Simulation summary

optB88-vdW gives Ni7PtSn8 (space group P-3m1) (uniaxial strain ε = -2.25% along [1-100]) a N(E) within ~0.4 eV of E_F of 0.458 states/eV per atom.
DFT (LDA) gives TaRuCoAl (space group Pmmm) a N(E) within ~0.2 eV of E_F of 0.806 states/eV per atom, a Fermi velocity averaged over the Fermi surface of 2.897 10⁵ m/s, a spin polarization near the Fermi level of 14.07 % and a maximum local spin moment of 0.259 μB.
DFT-PBEsol predicts that Zr2Nb3CrN6 (space group P3m1) (no spin) has a volume per atom of 11 Å3/atom.
As measured, Al2Cu (I4/mcm) has a formation enthalpy of -9.75 kcal/mol (298 K). DFT-PBEsol predicts that θ-Al2Cu (space group I4/mcm) has a ΔE_f of -0.2 eV per atom.
DFT-PBEsol predicts that CoNiSi4 (space group Pmmn) ((100) biaxial strain, ε = -1.5%) has a N(E) within ~0.4 eV of E_F of 0.191 states/eV per atom, a strain energy per atom of 6.089 meV per atom and an average in-plane normal stress (+ tensile, − compressive) of -5.310 GPa.
r2SCAN+D3(BJ) predicts that C4H3Cl2NS (space group P2_1/c) (external pressure of 3 GPa) (remark: without LO-TO splitting) has a highest-frequency Γ mode without LO–TO splitting of 3267 1/cm.
SevenNet-l3i5 (machine-learned potential) predicts that Hf3Ga5 (space group Pmmm) has a G_Hill of 27.45 GPa, an aggregate Young's modulus Y (VRH) of 75.83 GPa, a Poisson's ratio from the Hill-averaged bulk and shear moduli of 0.381, a polycrystalline longitudinal elastic wave velocity v_l of 3.741 km s⁻¹, a polycrystalline transverse sound velocity of 1.639 km s⁻¹ and a θ_D from elastic constants of 210.4 K.
PBEsol+U+D3(BJ) gives Cs2NaTbCl6 (space group Fm-3m) a net spin moment of 0.6 μB/atom.
Experiment gives IrGe (Pnma) a volume of 15.37 Å³/atom (diffraction). DFT (LDA) gives IrGe (space group P6_3mc) a volume per atom of 20 Å3/atom.
HSE06+D3 gives ordered PtS1.6Se0.4 (space group P-3m1) (external pressure of 2 GPa) a (V − V_0)/V_0 of -7.566 %.
DFT-PBEsol gives CdLa2MnO6 (space group R-3) a volume per atom of 13 Å3/atom.
DFT-r2SCAN gives Ga7N2P3As2 (space group R3m) a ΔE_f of -0.3 eV per atom.
r2SCAN+SOC gives TlCdCrBr6 (space group P312) a net spin moment of 0.3 μB/atom.
DFT-HSE06 predicts that PbZn5S4Se2 (space group P3m1) has a calculated band-gap energy of 0.7 eV.
rev-vdW-DF2 predicts that HgCl2 (space group Fm-3m) (remark: doubtful: two programs disagree under rev-vdW-DF2) has an energy relative to the Pnma phase of 237.3 meV per atom.
mBJ predicts that Y3AlO6 (space group Cmc2_1) (external pressure of 9 GPa) has a calculated band-gap energy of 6.0 eV.
vdW-DF2 gives ordered TaSi2.5Ge1.5C2 (space group R3m) (external pressure of 1 GPa) a N(E) within ~0.4 eV of E_F of 0.387 states/eV per atom.
DFT-PBEsol gives Ca2HfO4 (space group I4/mmm) a volume per atom of 14 Å3/atom.
PBE0 predicts that KAuSe2O8 (space group P-1) (in the unit cell of KAuS2O8) has a calculated band-gap energy of 4.4 eV.
PBEsol+DMFT predicts that PtNi7 (space group P-6m2) ((0001) biaxial strain, ε = +2.4%) has a largest long-lived d-shell local moment in the paramagnetic state of 0.462 μB, a max. d-shell μ_inst of 1.053 μB and an effective mass enhancement of 2.372.
DFT-PBEsol gives YFeIn (space group C2/m) a net spin moment of 0.1 μB/atom.
DFT-PBEsol gives Ba5LiZn4 (space group P4/mmm) a bulk modulus of 20 GPa.
PET-MAD-S 1.6 (machine-learned potential) gives ordered GeS0.25Se0.5Te0.25 (space group R3m) a volume per atom of 24 Å3/atom.
rSCAN predicts that TiCo2IrSi5 (space group P3m1) ((0001) biaxial strain, ε = -1%) has a N(E) within ~0.2 eV of E_F of 0.511 states/eV per atom.
rVV10 predicts that CHF3 (space group P6_3) (external pressure of 8 GPa) has a volume per atom of 9 Å3/atom.
HSE06+D3 gives C12H8AgN5O3 (space group C2) (at 3 GPa) a distance from Ag to its farthest first-shell neighbor of 2.213 Å and a (V − V_0)/V_0 of -13.84 %.
DFT-r2SCAN predicts that Sr2Ni3ZnGa4 (space group P-4m2) has a bulk modulus of 80 GPa.
DFT-PBEsol predicts that Sc4AuCu2Ga (space group R-3m) has a lowest ω_opt(Γ) (< 0 if imaginary) of 57.79 1/cm.
SG4 gives ZrSn2S6 (space group P-3m1) a harmonic average of the effective mass of holes over crystal directions of 0.989 m_0.
vdW-DF3-opt2 gives ordered ZrI2.5Cl0.5 (space group Amm2) a volume per atom of 36 Å3/atom.
DFT-PBEsol predicts that ordered In0.8Ga0.2P0.8As0.2 (space group I-4m2) has a bulk modulus of 67 GPa.
r2SCAN+D3(BJ)-ATM gives K3Na2AuO2Te (space group P-4m2) a ΔE_f of -1.2 eV per atom.